compound & symmetry & system & functional & remark & result & measured \\
\hline
monoclinic AlNbO$_4$ & - & - & HSE06 hybrid DFT & without LO-TO splitting & highest optical phonon frequency at Γ 953 cm-1 & - \\
α-Rh$_2$O$_3$ & - & temperature: 300, grain: 20 & Boltzmann equation in r2SCAN & - & κ$_l$,avg (300 K, phonon BTE, r2SCAN) 66.11 W/(m·K); lattice contribution to the thermal conductivity along the least conducting axis at 300 K, calculated by solving the BTE with the r²SCAN functional 65.62 W/(m·K); max/min LTC anisotropy at 300 K (DFT-r2SCAN + BTE) 1.02; mean relative spectral width of the phonon modes at 300 K from Boltzmann transport theory at the r²SCAN level 0.40 %; r2SCAN BTE coherent share of κ$_{lat}$ at 300 K 0.00 %; direction-averaged κ$_L$ (r2SCAN, 300 K, 20 nm grains) 10.92 W/(m·K) & - \\
Sr$_3$P$_2$ & I$\bar{4}$2d, #122 & - & AMSET without the carriers' screening of phonons (r2SCAN's bands fitted to HSE06's, with spin-orbit coupling) & - & p-type carrier mobility at 600 K computed with AMSET 5 cm² V⁻¹ s⁻¹; (S²σ)_max for hole doping (AMSET, T = 600 K) 3.4 μW/(cm K²); AMSET thermopower at 600 K for 10¹⁹ cm⁻³ hole doping 409 uV/K; peak p-type ZT at 600 K with an assumed lattice thermal conductivity 0.19; AMSET hole mobility along the second-best axis at 600 K 7 cm² V⁻¹ s⁻¹; hole POP scattering rate at 600 K (undoped crystal) 276.4 per ps & - \\
UIr$_3$B$_2$ & P6/mmm, #191 & - & time-dependent r2SCAN & - & TDDFT principal electron energy-loss peak position 31.7 eV & - \\
NbVO$_4$ & C2/m, #12 & - & r2SCAN+U & - & magnetization M 0.00 μB per atom & - \\
ε-GaSe & - & - & ensemble Monte Carlo (on r2SCAN's valleys corrected by HSE06) & - & electron v$_d$ (20 kV/cm) 0.354 10⁷ cm/s & - \\
Mo$_5$Ge$_3$ & I4/mcm, #140 & - & r2SCAN, for the best-conducting or the mean polarisation & above a zero of ε1 at 0.80 eV that is too damped to count & lowest plasmon energy for the most conductive or the average polarisation 22.11 eV & - \\
(103) Mo$_5$Mn surface & P4/mmm, #123 & - & r2SCAN meta-GGA & - & workfunction 4.57 eV & - \\
CaRh$_2$O$_4$ & Pnma, #62 & - & r2SCAN meta-GGA & - & ΔH$_f$ -1.66 eV/atom & - \\
CaNiZn & P-62m & - & r2SCAN meta-GGA & - & compression modulus 68 GPa & - \\
(312) V$_6$RhCu surface & Pm$\bar{3}$, #200 & - & r2SCAN meta-GGA & - & workfunction 4.09 eV & - \\
PbSb2O6-type SrSb$_2$O$_6$ & P$\bar{3}$1m, #162 & - & HSE06 hybrid DFT & - & calculated E$_g$ 4.90 eV & band gap = 5.0 eV (powder, optical) \\